{"formula": "cesium chromium trichloride", "sg": "Pm-3m", "xc": "r2SCAN+rVV10", "largest atomic magnetic moment [μB]": 3.55, "magnetisation μ0M [T]": 0.37, "Fermi-level spin polarization magnitude [%]": 100, "observed": "CsCrCl3 (phase not stated): ordered moment = 3.2 μB (for Cr, neutron diffraction)"}
{"formula": "NiHfS2", "sg": "P3m1", "xc": "PBEsol", "Debye sound velocity [km s⁻¹]": 3.06, "highest acoustic velocity v_max over all propagation directions [km s⁻¹]": 5.59, "slowest speed of sound in any crystal direction [km s⁻¹]": 2.22, "Zac (polycrystalline) [MRayl]": 40.3, "Cahill minimum thermal conductivity κ_min at room temperature [W/m-K]": 0.84}
{"formula": "Ba2MnSbO6", "sg": "I4/mmm", "xc": "r2SCAN+U", "E_f [eV/atom]": -2.50}
{"formula": "CmF3", "sg": "P63/mmc", "xc": "r2SCAN", "E_f [eV/atom]": -4.24}
{"formula": "Fe3CoB2", "sg": "Cmcm", "xc": "r2SCAN", "net spin moment [Bohr magnetons per atom]": 1.37}
{"formula": "defect chalcopyrite cadmium indium telluride", "sg": "I-4", "xc": "the RPA on the volume (on PBEsol's orbitals)", "volume in the random-phase approximation [A^3/atom]": 35.04, "observed": "volume = 34.10 Å³/atom (diffraction)"}
{"formula": "NaCaNi2F7", "sg": "Imma", "xc": "r2SCAN+U", "cell volume per atom [A^3/atom]": 12.3}
{"formula": "SrMn3O4", "sg": "P21/m", "xc": "r2SCAN+U", "E_f [eV/atom]": -2.18}
{"formula": "YPt2B", "sg": "P6222", "xc": "r2SCAN", "G-modulus [GPa]": 54.8, "Young modulus [GPa]": 149}
{"formula": "Y3Sn", "sg": "Pm-3m", "xc": "r2SCAN", "net spin moment [Bohr magnetons per atom]": 0.62}
{"formula": "CaCrF4", "sg": "Fddd", "xc": "r2SCAN+U", "largest atomic magnetic moment [μB]": 3.12, "magnetisation μ0M [T]": 0.60, "energy gain of the FM state over the most stable alternative spin configuration [meV per magnetic atom]": 1}
{"formula": "iodine", "sg": "Immm", "xc": "PBE", "net spin moment [Bohr magnetons per atom]": 0.00}
{"formula": "RbCoO2", "sg": "Cmcm", "xc": "r2SCAN+rVV10", "B0 [GPa]": 40}
{"formula": "LuBi", "sg": "P63/mmc", "xc": "r2SCAN", "crystallographic density Dx [g cm⁻³]": 10.45, "cohesive energy [eV/atom]": 4.20, "density of states at the Fermi level [per eV per atom]": 0.118}
{"formula": "YMgZn", "sg": "P-62m", "xc": "r2SCAN", "calculated Eg [eV]": 0.00}
{"formula": "potassium ferrite", "sg": "Pna21", "case": "double counting: following, kelvin: 600", "xc": "PBEsol+DMFT at 600 K, paramagnetic", "DMFT-calculated electronic gap of the paramagnet [eV]": 4.0, "largest dynamically screened local magnetic moment along a single axis in the paramagnetic phase (DMFT) [μB]": 4.6, "largest instantaneous local magnetic moment along one axis from DMFT [μB]": 4.68}